Computed values

ordered Cd0.75Zn0.25O in P-43m
functional: vdW-DF3-opt1
calculated band-gap energy: 0.00 eV
measured: Cd0.75Zn0.25O (alloy, Fm-3m): optical gap = 2.8 eV

AuCuSn in R-3m
functional: PBEsol
calculated band-gap energy: 0.00 eV

ordered InAl0.5Ga0.5Te3 in P1
functional: HSE06
calculated band-gap energy: 1.41 eV

ordered AgIn0.5Al0.5Se2 in I-4
functional: DD-RSH-CAM
calculated band-gap energy: 2.00 eV

AsOF in Pna21, +1% uniaxial strain along [001]
functional: HSE06+D3(BJ)
calculated band-gap energy: 5.43 eV

LiBeP in F-43m
functional: LDA
calculated band-gap energy: 1.00 eV

Sr4SnTe5 in R-3m
functional: HSE06
calculated band-gap energy: 1.98 eV

CTaV in P21/m, lattice fixed to that of TiTaC
functional: PBEsol
calculated band-gap energy: 0.00 eV

ClF6K in R-3, +2.25% [11-20] uniaxial strain, lateral dimensions fixed
functional: PBEsol
calculated band-gap energy: 3.31 eV

SrCaO2 in I41/amd
functional: DD-r2SCANH
calculated band-gap energy: 6.14 eV

O8SbVY2 in I-4m2, lattice fixed to that of Y2VAsO8
functional: DD-RSH-CAM
calculated band-gap energy: 7.00 eV

Ba3O9SrTa2 in P-3m1, +2% biaxial strain parallel to (0001)
functional: HSE06
calculated band-gap energy: 4.71 eV

O3SrZn2 in Immm, -3% biaxial strain parallel to (001)
functional: HSE06
calculated band-gap energy: 2.90 eV

ordered Zr1.5Ti0.5PbO2 in Amm2
functional: r2SCAN+rVV10
calculated band-gap energy: 0.00 eV

NiRu in P4/mmm, lattice fixed to that of NiPt
functional: PBEsol+DMFT
calculated band-gap energy: 0.00 eV

Hg3SeTe2 in P3m1
functional: HSE06
calculated band-gap energy: 0.00 eV